With HISS, we obtain for NiSrSi2 (space group R-3m, No. 166) a volume of 18.8 Å3/atom.

With r²SCAN, we obtain for ZnRb2F6 (space group Fm-3m, No. 225) (remark: doubtful: a missing or small moment may come from starting with too little spin, or none) an average DOS within approximately ±0.2 eV of the Fermi level of 1.049 states/eV per atom.

With HSE06, we obtain for Ni2Si (space group Fm-3m, No. 225) (in the Ir2Si lattice) a net spin moment of 0.14 μ_B/atom.

Calculations on ordered Mg0.75Zn0.25O (space group P4/mmm, No. 123) (uniaxial strain ε = -1.5% along [100]) with r²SCAN yield a unit-cell edge length c of 8.473 Å, a volumetric mass density of 4.515 g/cm³, an average nearest-neighbor distance ⟨d_NN⟩ of 2.094 Å, a shortest O–neighbor distance in the first coordination shell of 2.091 Å, a maximum distance from O to its first-shell neighbors of 2.146 Å and a ⟨ε_⊥⟩ of 0.326 %.

With r2SCAN+rVV10, we obtain for Cd2K3Cl7 (space group I4/mmm, No. 139) (in the Rb3Cd2Cl7 lattice) a calculated E_gap of 3.19 eV.

When PbO (Pbcm) is measured, the volume is 19.30 Å³/atom (diffraction). With LDA, we obtain for beta-PbO (space group Pbcm) a volume of 18.2 Å3/atom.

Calculations on ordered CsCo2Se1.5S0.5 (space group Amm2, No. 38) with GAM (remark: doubtful) yield a volume of 24.3 Å3/atom.

With LDA, we obtain for ordered Cd0.8Hg0.2Se (space group R3m, No. 160) an enthalpy of formation of -0.46 eV per atom.

Calculations on Tl2WCl6 (space group Fm-3m) with PBEsol yield a lowest Γ-point phonon frequency excluding acoustic modes (imaginary reported as negative) of 22.86 cm-1.

Calculations on ordered Sc0.5Ga0.25Al0.25N (space group P4/mmm, No. 123) (under 5 GPa pressure) with M08-HX yield a calculated smallest direct gap of 4.755 eV.

With vdW-DF3-opt2, we obtain for CoNb2 (space group I4/mcm, No. 140) ((110) plane strained biaxially by +3%) an average DOS within approximately ±0.2 eV of the Fermi level of 0.903 states/eV per atom, a strain energy of 18.93 meV per atom and a ⟨σ_∥⟩ (tension positive) of 6.440 GPa.

Calculations on LaCN2F (space group Cmcm, No. 63) with PET-OMAD-S (machine-learned potential) yield a VRH shear modulus G of 29.64 GPa, an E_VRH of 80.08 GPa, a Voigt-Reuss-Hill Poisson ratio ν_VRH of 0.351, a v_L (polycrystal) of 5.102 km s⁻¹, a v_t (polycrystal) of 2.446 km s⁻¹ and a Θ_D (elastic) of 345.9 K.

As measured, unstrained TiB2 (P6/mmm) has a volume of 8.59 Å³/atom (diffraction). With HSE06, we obtain for hexagonal TiB2 (uniaxial strain ε = -0.75% along [11-20]) a volume of 8.3 Å3/atom.

With r²SCAN, we obtain for ordered InAs0.8P0.2 (space group Imm2, No. 44) a volumetric mass density of 5.380 g/cm³, an average nearest-neighbor distance ⟨d_NN⟩ of 2.611 Å, an a-axis lattice constant of 4.291 Å, a unit-cell edge length b of 21.46 Å, a unit-cell edge length c of 6.065 Å and an In–neighbour distance averaged over the 4 closest atoms of 2.628 Å.

Calculations on HfSn2Te6 (space group C2/m, No. 12) (in the Sn2TiTe6 lattice) with rVV10 yield an average DOS within approximately ±0.2 eV of the Fermi level of 0.712 states/eV per atom.

Calculations on Zn3AgKS3O (space group Cm, No. 8) with SOGGA yield an electron effective mass m* of 0.20 m_0.

With HISS+SOC, we obtain for Sn3NiCa (space group I4mm, No. 107) a volume of 23.4 Å3/atom.

With RS-DDH, we obtain for AuSr2O2Br (space group R-3m, No. 166) (in the Ba2AuO2Br lattice) a calculated E_gap of 4.79 eV.

Calculations on InGa5AlAs7 (space group R3m) with PET-OMat-S (machine-learned potential) yield an enthalpy of formation of -0.33 eV per atom.

With PBEsol, we obtain for ordered AlP0.125As0.875 (space group R3m, No. 160) an incompressibility of 74 GPa.

Calculations on ordered InP0.4Sb0.6 (space group I-4m2, No. 119) with TASK yield a directionally averaged hole effective mass (harmonic mean) of 0.086 m_0.

Calculations on InTlCaBr4 (space group Cm, No. 8) with PBEsol yield an incompressibility of 11 GPa.

Calculations on CdK2Te2 (space group Ibam, No. 72) with PET-OMAD-S+D3(BJ) (machine-learned potential) yield a volume of 34.6 Å3/atom.

With PBEsol, we obtain for ZnNa2KH5 (space group Immm, No. 71) a lowest Γ-point phonon frequency excluding acoustic modes (imaginary reported as negative) of 86.83 cm-1, a relative permittivity ε_r (electronic contribution, averaged over directions) of 4.479 and a zero-frequency electronic refractive index (directional average) of 2.116.

With LDA, we obtain for NiSe (space group R-3m, No. 166) (remark: without LO-TO splitting) a maximum zone-center phonon frequency (no LO-TO splitting) of 268 cm-1.

Calculations on L21 InPt2Sc with PBEsol (remark: without LO-TO splitting) yield a maximum zone-center phonon frequency (no LO-TO splitting) of 221 cm-1.

Calculations on Pb5SSe2Te2 (space group I4mm) with CAM-B3LYP+SOC yield a volume of 33.2 Å3/atom.

With LDA, we obtain for AuK (space group Fm-3m, No. 225) (remark: without LO-TO splitting) a maximum zone-center phonon frequency (no LO-TO splitting) of 113 cm-1.

With PET-MAD-S 1.6 (machine-learned potential), we obtain for tetragonal GaAgS2 a lowest Γ-point phonon frequency excluding acoustic modes (imaginary reported as negative) of 40.26 cm-1.

With r²SCAN, we obtain for ZnNiSr2N (space group P4/mmm, No. 123) an average DOS within approximately ±0.4 eV of the Fermi level of 0.691 states/eV per atom.

With vdW-DF3-opt2, we obtain for ordered Sc0.5In0.5WN3 (space group Pm, No. 6) ((100) plane strained biaxially by -2%) a calculated smallest direct gap of 1.342 eV.

With HISS, we obtain for orthorhombic PbCsBr3 (uniaxial strain ε = -0.8% along [001]) a calculated E_gap of 3.99 eV.